When CrIr3 in Pm-3m (-0.75% biaxial strain in the (110) plane) is calculated with r²SCAN, the theoretical density is 19.15 g/cc, the mean distance to the closest neighbouring atom is 2.671 Å, the shortest Cr–neighbor distance in the first coordination shell is 2.671 Å, the first-shell Cr bond distance (max.) is 2.701 Å and the out-of-plane strain ε⊥ for the (110) orientation is 0.368 %. When MnVSe4 in P2/m is calculated with r2SCAN+rVV10, the theoretical density is 5.616 g/cc, the mean distance to the closest neighbouring atom is 2.483 Å, the mean Mn–neighbor distance (6 nearest neighbors) is 2.480 Å and the mean V–neighbor distance (6 nearest neighbors) is 2.502 Å. We ran r²SCAN on Cu6InAl in P-6m2 and found that its theoretical density is 8.372 g/cc, its mean distance to the closest neighbouring atom is 2.573 Å, its unit-cell edge length a is 5.310 Å, its c-axis length is 4.249 Å and its mean bond length between the In site and its 12 nearest neighbours is 2.663 Å. We ran GGA-PBEsol on LaInAl in P63/mmc and found that its theoretical density is 6.180 g/cc, its mean distance to the closest neighbouring atom is 2.961 Å, its unit-cell edge length a is 4.789 Å, its c-axis length is 7.594 Å and its mean bond length between the In site and its 3 nearest neighbours is 2.765 Å. When HgSn in Pm-3m is calculated with r²SCAN, the theoretical density is 10.28 g/cc, the unit-cell edge length a is 3.722 Å and the mean bond length between the Hg site and its 8 nearest neighbours is 3.224 Å. We ran r²SCAN on MgCaAuAg in F-43m and found that its theoretical density is 7.281 g/cc, its mean distance to the closest neighbouring atom is 3.013 Å, its unit-cell edge length a is 6.958 Å and its mean bond length between the Mg site and its 8 nearest neighbours is 3.013 Å. As measured, unstrained NaCl (rocksalt, Fm-3m) has a density of 2.163 g/cm³ (single crystal). When NaCl (sodium chloride) (biaxial ε∥ = +1.6%, (110) plane) is calculated with r²SCAN, the theoretical density is 2.180 g/cc, the mean distance to the closest neighbouring atom is 2.801 Å, the shortest Cl–neighbor distance in the first coordination shell is 2.801 Å, the first-shell Cl bond distance (max.) is 2.838 Å and the out-of-plane strain ε⊥ for the (110) orientation is -1.014 %. When TiPt2Ag in I4/mmm is calculated with r²SCAN, the theoretical density is 14.67 g/cc, the mean distance to the closest neighbouring atom is 2.778 Å, the unit-cell edge length a is 4.009 Å, the c-axis length is 7.692 Å and the mean bond length between the Ti site and its 12 nearest neighbours is 2.797 Å. When AlGaSe4 in P1 is calculated with r2SCAN+D3(BJ), the theoretical density is 4.421 g/cc, the mean distance to the closest neighbouring atom is 2.364 Å, the mean Ga–neighbor distance (4 nearest neighbors) is 2.437 Å and the mean Al–neighbor distance (4 nearest neighbors) is 2.418 Å. We ran r²SCAN on Mg2Hg2ZnS5 in R3m and found that its theoretical density is 4.805 g/cc, its mean distance to the closest neighbouring atom is 2.449 Å, its unit-cell edge length a is 4.035 Å, its c-axis length is 49.67 Å and its mean bond length between the Mg site and its 4 nearest neighbours is 2.451 Å. We ran r²SCAN on Al2PSb in Pmn21 and found that its theoretical density is 3.487 g/cc, its mean distance to the closest neighbouring atom is 2.448 Å, its unit-cell edge length a is 4.100 Å, its lattice parameter b is 7.137 Å, its c-axis length is 6.728 Å and its mean bond length between the Al site and its 4 nearest neighbours is 2.526 Å. We ran r²SCAN on MoPt3 in P63/mmc and found that its theoretical density is 18.55 g/cc, its mean distance to the closest neighbouring atom is 2.708 Å, its unit-cell edge length a is 5.527 Å, its c-axis length is 4.610 Å and its mean bond length between the Pt site and its 12 nearest neighbours is 2.788 Å. We ran GGA-PBEsol on Ba3W2N6 in I4/mmm and found that its theoretical density is 8.024 g/cc, its mean distance to the closest neighbouring atom is 2.167 Å, its unit-cell edge length a is 3.998 Å, its c-axis length is 22.36 Å and its average distance from the Ba site to the atoms in its nearest-neighbour shell is 2.816 Å. We ran r²SCAN on NiCu8 in I4/mmm and found that its theoretical density is 9.264 g/cc, its mean distance to the closest neighbouring atom is 2.505 Å, its unit-cell edge length a is 7.553 Å, its c-axis length is 3.564 Å and its mean bond length between the Cu site and its 12 nearest neighbours is 2.519 Å. We ran r²SCAN on Ba4TeSe3 in R-3m and found that its theoretical density is 4.935 g/cc, its mean distance to the closest neighbouring atom is 3.358 Å, its unit-cell edge length a is 4.769 Å, its c-axis length is 46.84 Å and its mean bond length between the Ba site and its 6 nearest neighbours is 3.376 Å. We ran r²SCAN on BaCuGe3 in I4mm and found that its theoretical density is 6.563 g/cc, its mean distance to the closest neighbouring atom is 2.710 Å, its unit-cell edge length a is 4.553 Å, its c-axis length is 10.22 Å and its mean nearest-neighbor distance dNN(Ge) is 2.541 Å. We ran r²SCAN on V4N in Cmmm and found that its theoretical density is 6.181 g/cc, its mean distance to the closest neighbouring atom is 1.949 Å, its unit-cell edge length a is 6.023 Å, its lattice parameter b is 6.661 Å, its c-axis length is 2.916 Å and its average distance from the V site to the atoms in its nearest-neighbour shell is 1.995 Å. We ran HSE on YGaBAs3 in C2221 and found that its theoretical density is 4.932 g/cc, its mean distance to the closest neighbouring atom is 2.379 Å, its unit-cell edge length a is 5.521 Å, its lattice parameter b is 18.87 Å, its c-axis length is 5.095 Å and its mean B–neighbor distance (4 nearest neighbors) is 2.190 Å. We ran r²SCAN on NiCu2In in P4/mmm and found that its theoretical density is 9.352 g/cc, its mean distance to the closest neighbouring atom is 2.620 Å, its unit-cell edge length a is 3.705 Å, its c-axis length is 3.889 Å and its mean bond length between the In site and its 12 nearest neighbours is 2.664 Å. We ran r²SCAN on B5P2As2Sb in R3m and found that its theoretical density is 4.692 g/cc, its mean distance to the closest neighbouring atom is 2.022 Å, its unit-cell edge length a is 3.383 Å, its c-axis length is 41.53 Å and its mean bond length between the B site and its 4 nearest neighbours is 2.075 Å. We ran r²SCAN on Ca8Zn3Ag in P422 and found that its theoretical density is 2.788 g/cc, its mean distance to the closest neighbouring atom is 3.213 Å, its mean Ag–neighbor distance (10 nearest neighbors) is 3.244 Å and its mean Zn–neighbor distance (10 nearest neighbors) is 3.242 Å. When MoNb6In in Pm-3 is calculated with r²SCAN, the theoretical density is 8.808 g/cc, the mean distance to the closest neighbouring atom is 2.629 Å, the unit-cell edge length a is 5.251 Å and the mean bond length between the Mo site and its 12 nearest neighbours is 2.914 Å. When BiGaTe3 in Cmc21 is calculated with r2SCAN+D3(BJ), the theoretical density is 6.316 g/cc, the mean distance to the closest neighbouring atom is 2.708 Å, the unit-cell edge length a is 4.296 Å, the lattice parameter b is 23.07 Å, the c-axis length is 7.020 Å and the mean bond length between the Bi site and its 6 nearest neighbours is 3.127 Å. We ran rVV10 on Nb3VS10 in Pm and found that its theoretical density is 3.345 g/cc, its mean distance to the closest neighbouring atom is 2.266 Å, its unit-cell edge length a is 7.912 Å, its lattice parameter b is 4.689 Å, its c-axis length is 8.703 Å and its lattice parameter β (conventional cell) is 91.35 °. We ran r²SCAN on Mg2CdO3 in P4/nmm and found that its theoretical density is 5.345 g/cc, its mean distance to the closest neighbouring atom is 2.091 Å, its unit-cell edge length a is 3.135 Å, its c-axis length is 13.22 Å and its mean bond length between the Cd site and its 6 nearest neighbours is 2.300 Å. When Tl2YbCl4 in I4/mmm is calculated with r²SCAN, the theoretical density is 5.339 g/cc, the mean distance to the closest neighbouring atom is 2.769 Å, the unit-cell edge length a is 5.311 Å, the c-axis length is 15.96 Å and the mean bond length between the Tl site and its 9 nearest neighbours is 3.567 Å. We ran r²SCAN on KAuTe2 in P4/mbm and found that its theoretical density is 5.975 g/cc, its mean distance to the closest neighbouring atom is 2.935 Å, its unit-cell edge length a is 8.271 Å, its c-axis length is 3.991 Å and its mean bond length between the Te site and its 2 nearest neighbours is 2.674 Å. We ran GGA-PBEsol on Sn2Pb2S3Se in Cm and found that its theoretical density is 6.786 g/cc, its mean distance to the closest neighbouring atom is 2.879 Å, its unit-cell edge length a is 13.77 Å, its lattice parameter b is 4.150 Å, its c-axis length is 7.193 Å and its lattice parameter β (conventional cell) is 99.96 °. We ran r²SCAN on TaTiC in Cm and found that its theoretical density is 9.935 g/cc, its mean distance to the closest neighbouring atom is 2.133 Å, its unit-cell edge length a is 5.317 Å, its lattice parameter b is 9.262 Å, its c-axis length is 4.904 Å and its lattice parameter β (conventional cell) is 90.19 °. In the lab, Rh2LiSi2 (P4/mbm) shows a = 6.981, c = 2.746 Å (X-ray diffraction). We ran r²SCAN on Rh2LiSi2 in P4/mbm and found that its theoretical density is 6.680 g/cc, its mean distance to the closest neighbouring atom is 2.493 Å, its unit-cell edge length a is 6.988 Å, its c-axis length is 2.738 Å and its mean bond length between the Li site and its 14 nearest neighbours is 2.867 Å. We ran GGA-PBEsol on Pb4S2SeTe in Cm and found that its theoretical density is 6.663 g/cc, its mean distance to the closest neighbouring atom is 2.893 Å, its unit-cell edge length a is 15.52 Å, its c-axis length is 9.577 Å, its lattice parameter β (conventional cell) is 128.0 ° and its mean bond length between the Pb site and its 4 nearest neighbours is 2.960 Å. When Sr2BiH2 in I4/mmm is calculated with r²SCAN, the theoretical density is 5.453 g/cc, the mean distance to the closest neighbouring atom is 2.691 Å, the unit-cell edge length a is 4.064 Å, the c-axis length is 14.24 Å and the mean bond length between the H site and its 4 nearest neighbours is 2.464 Å.